Calculated properties

Compound, Space group, Case, Functional, Remark, Result, expt.
monoclinic Bi2Ge2O7, C2/m, -, HLE17, -, computed smallest direct gap 2.899 eV, -
ringwoodite (Mg2SiO4), -, "(001) biaxial strain, ε = -1.2%", MACE-MPA-0+D3(BJ) (machine-learned potential), -, volume 9.4 Å³/atom, unstrained Mg2SiO4 (Fd-3m): volume 9.36 Å³/atom (diffraction)
InTiPt6, P4/mmm, -, SevenNet-0 (machine-learned potential), -, elastic constant C44 50.22 GPa; Poisson's ratio (Hill average) 0.393; longitudinal speed of sound in a polycrystal 3.977 km/s; transverse speed of sound in a polycrystal 1.671 km/s; elastic Debye temperature 223.0 K, -
monoclinic Rb2KInI4, P2/m, -, PET-OMat-S (machine-learned potential), -, elastic Debye temperature 106.5 K, -
tetragonal Cs2HgTe2, I4/mmm, -, MACE-MPA-0 (machine-learned potential), doubtful: it relaxed to a cell whose proportions differ from the given one's by over 8%, lowest optical phonon at the zone centre (negative if imaginary) 22.32 cm⁻¹, -
AgSbSe2S, Cmc21, -, r2SCAN, doubtful: the cell and its end members may not have kept one structure, energy of mixing from AgSbSe3 and AgSbS3 in the Cmcm structure 10.90 meV/atom, -
rhombohedral VTi2Se6, R-3, constrained to the SnTi2Se6 lattice, r²SCAN+D3(BJ), without LO-TO splitting, top optical phonon 271 cm-1, -
6H-SiC, -, "(0001) biaxial strain, ε = +1.6%", r2SCAN, -, volume 10.6 Å³/atom, "unstrained SiC (6-layer polytype, P63mc): volume 10.36 Å³/atom (diffraction)"